compound, symmetry, case, experiment, functional, remark, result
rocksalt CaO, -, -, "volume 13.92 Å³/atom (300 K, diffraction)", SevenNet-0 (machine-learned potential), -, atomic volume 14 A^3/atom
U2SbAsSe2, #115, "SL with (m, n) = (1, 1)", -, BEEF-vdW, doubtful: it includes the strain energy of another functional's geometry, heat of formation -0.9 eV/atom
BaHOCl, P63mc, -, -, PBEsol+D3(BJ), -, theoretical Eg 4.6 eV
SrCaPt4Sb4, #99, "SL with (m, n) = (1, 1)", -, GGA-PBEsol, -, heat of formation -0.7 eV/atom